Calculated properties

compound & symmetry & case & theory & volume [Å³/atom] & observed \\
\hline
BaSrZr₂O₆ & Imm2 & biaxial ε_∥ = -2%, (010) plane & DFT-PBEsol & 13.8 & - \\
TaTiWMo & Pmmn & uniaxial [100] strain of -3% & EAM (force field) & 16.6 & - \\
AgMgBO₃ & P6₃/mmc & - & DFT-PBEsol & 10.5 & - \\
SrCO3 & Pnma & - & SevenNet-l3i5 (machine-learned potential) & 14.9 & volume 12.95 Å³/atom (diffraction) \\
MoGeSi & I4mm & uniaxial [001] strain of -0.75% & DFT-PBE & 14.5 & - \\
rock-salt rubidium chloride & - & - & DFT-r2SCAN & 36.1 & volume 35.63 Å³/atom (diffraction) \\
Cd₅Zn₃S₈ & Cm & - & DFT-PBE & 23.7 & - \\
InAl3O6 & Cm & - & MACE-MPA-0 (machine-learned potential) & 10.9 & - \\
K₃NaTe₂O₆ & P3̄ & biaxial ε_∥ = -3.6%, (0001) plane & DFT-PBEsol & 16.9 & - \\
Co2GeSi & P21 & +3% uniaxial strain along [100] & CHGNet 0.3.0 (machine-learned potential) & 11.7 & - \\
FeCo₃PtNi₃ & Pmm2 & uniaxial [010] strain of -1.2% & MACE-MPA-0 (machine-learned potential) & 11.8 & - \\
RuCo₂NiSi₈ & P2/m & - & GFN1-xTB (tight binding) & 14.6 & - \\
TiTaCoAl & Pmmm & - & PET-OMat-S (machine-learned potential) & 14.9 & - \\
hexagonal chromium disilicide & - & biaxial ε_∥ = -1.5%, (0001) plane & DFT-PBEsol & 11.4 & unstrained CrSi2 (P6422): volume 12.02 Å³/atom (diffraction) \\
Ba₂SnZrO₆ & P4/mmm & - & SevenNet-l3i5 (machine-learned potential) & 15.0 & - \\
Li2FeCuO4 & I-4m2 & - & DFT-PBEsol & 8.4 & - \\